Calculated properties

Calculations on MgCdSn2F12 in I4/mmm with PET-MAD-S 1.6+D3(BJ) (machine-learned potential) yield a cell volume per atom of 17.5 Å3/atom.
With r2SCAN, we obtain for BaGaGe in P-6m2, No. 187 a cell volume per atom of 27.8 Å3/atom.
With r2SCAN, we obtain for Ba5Sr2 in R-3m, No. 166 a cell volume per atom of 62.2 Å3/atom.
In experiments on GdKS2 (R-3m), the volume is 26.20 Å³/atom (303 K, diffraction). Calculations on GdKS2 in R-3m, No. 166 with SevenNet-0 (machine-learned potential) yield a cell volume per atom of 26.9 Å3/atom.
With r2SCAN, we obtain for CaINSr in R-3m, No. 166 a cell volume per atom of 24.8 Å3/atom.
With HSEsol, we obtain for CaCo2N2 in I4/mcm, No. 140 a cell volume per atom of 13.2 Å3/atom.
With PBEsol, we obtain for CoInNi2Sb in P-6m2, No. 187 a cell volume per atom of 15.1 Å3/atom.
With r²SCAN+D3(BJ), we obtain for Hf4ZrS5Se5 in Cm a cell volume per atom of 23.8 Å3/atom.
With PBEsol, we obtain for AgAu7CuSn2 in Cm, No. 8 a cell volume per atom of 18.2 Å3/atom.
Calculations on CuGa4Pd3Y3 in Imm2, No. 44 with r2SCAN yield a cell volume per atom of 18.7 Å3/atom.
In the lab, In2NiY (Cmcm) shows a volume of 20.52 Å³/atom (diffraction). With HSE06, we obtain for In2NiY in Cmcm, No. 63 a cell volume per atom of 20.6 Å3/atom.
With r2SCAN, we obtain for Pd4Ti in I4/m, No. 87 a cell volume per atom of 14.9 Å3/atom.